Crystal  Space group  Case  Method  Volume per atom [Å3/atom]  experiment
Ta2Se  P4/nmm  +2.4% uniaxial strain along [100]  r2SCAN+D3(BJ)  18.8  unstrained Ta2Se (P4/nmm): volume = 18.67 Å³/atom (diffraction)